Calculated properties

According to hybrid DFT (HSE06), vacancy-ordered double perovskite Cs2PtCl6 has a computed min. direct gap of 3.31 eV. Experiment gives it an optical gap of 2.16 eV (powder).
According to DFT (r2SCAN), trigonal La3P2I (#164) has a ρ(300 K) of 45.6 μΩ cm.
At the DFT (r2SCAN) level, trigonal Li2Ti2CO2 (#164) shows a mass per unit volume of 3.97 g/cm³, an energy of cohesion of 5.49 eV atom⁻¹ and a density of states at the Fermi energy of 0.261 per eV per atom.
At the DFT (r2SCAN) level, K3Si3B2O10Br (C2) shows a heat of formation of -2.69 eV atom⁻¹.
According to DFT (r2SCAN), orthorhombic TmZn3 (#62) has a heat of formation of -0.41 eV atom⁻¹.
At the DFT (r2SCAN) level, cubic MgIr3B (#221) shows an absorption length at 30.4 nm (TDDFT) of 14.8 nm, an absorption length at 58.4 nm (TDDFT) of 6.4 nm, a TD-DFT reflectivity R at λ = 30.4 nm of 1.47 % and a TD-DFT reflectivity R at λ = 58.4 nm of 19.7 %.
According to r²SCAN+rVV10, tetragonal YBi2O4Cl (#123) has a magnetic moment per atom of 0.00 μB per atom.
According to vdW-DF3-opt2, tetragonal InSnSeCl (#129) has a magnetic moment per atom of 0.00 μB per atom.